DFT results

compound  symmetry  case  theory  remark  result  experiment
PtCu2  I4/mmm, #139  -  GGA-PBE  -  basal-plane resistivity scaling figure of merit (ρ0λ) 7.548 10⁻¹⁶ Ω m²; out-of-plane (c-axis) ρλ product 10.72 10⁻¹⁶ Ω m²  -
wurtzite InP  P6_3mc, #186  uniaxial strain ε = +1% along [0001]  r2SCAN+D4  -  elastic strain energy 0.958 meV atom⁻¹; uniaxial stress (tension positive) 1.208 GPa  -
WTiO4  Cmmm, #65  under biaxial strain of +1% in the (010) plane  r²SCAN  -  V/N 11.0 Å³ per atom  -
SnGe  F-43m  -  GGA-PBE  -  total energy with respect to the P2 structure -137.5 meV atom⁻¹  -
WMoSe4  -  two-dimensional crystal, both in-plane lattice constants changed by +0.5%  GFN1-xTB (tight binding)  -  computed lowest direct bandgap 1.577 eV  -
InAlS3  R3c, #161  -  HSE06@PBE  -  computed lowest direct bandgap 2.432 eV  -
NbV3Se8  C2/m, #12  -  LDA  -  D(E) averaged from about 0.4 eV below to about 0.4 eV above EF 0.676 states/eV per atom; spin polarization ratio near the Fermi energy 20.84 %; maximum spin magnetic moment on a single atom 1.004 Bohr magnetons  -
ZnSnPAs  I2_12_12_1, #24  -  r2SCANh  -  computed lowest direct bandgap 1.258 eV  -
3R-WS2  R3m, #160  under biaxial strain of -1.5% in the (0001) plane  PBE+D3(BJ)  without LO-TO splitting  ω_max(Γ) 438 cm-1  WS2 (P63/mmc): highest zone-centre phonon 438 cm⁻¹ (at 300 K, by infrared reflectance, on a pressed pellet)
CdHg2Se3  P3m1, #156  -  GGA-PBE  doubtful: the k-mesh, or the interpolation on it, may be too coarse  Hill-averaged shear modulus GH 13.26 GPa; aggregate Young's modulus Y (VRH) 36.12 GPa; C11 66.17 GPa; C12 35.29 GPa; C44 11.57 GPa; Poisson's ratio (Hill) 0.361  -
NbReS3Se  P3m1, #156  -  PBE+D3(BJ)  -  density 6.811 g/cm^3; average nearest-neighbor distance 2.444 Å; lattice constant a 3.292 Å; unit cell dimension c 11.80 Å; ⟨d⟩ from the Nb site to its 6 NNs 2.513 Å  -
ZrCoAs  P-42m, #111  -  r²SCAN  -  computed band gap 0.00 eV  -